First-principles data

Calculations on the cesium tungsten chloride Cs2WCl6 in I4/mmm, no. 139 with r2SCAN+rVV10 yield a volume of 29.4 Å³/atom. When Cs2WCl6 (Fm-3m) is measured, the volume is 29.87 Å³/atom (293 K, diffraction).

Calculations on the radium protactinium oxide Ra4Pa2O9 in P2_1/c, no. 14 (non-spin-polarized) with r²SCAN yield a volume of 19.3 Å³/atom.

Calculations on the nickel fluoride Ni2F5 in C2/c, no. 15 with GGA-PBE yield a volume of 11.7 Å³/atom.

With r²SCAN, we obtain for the W-Os-Ir compound WOsIr in Pnma, no. 62 a volume of 14.6 Å³/atom.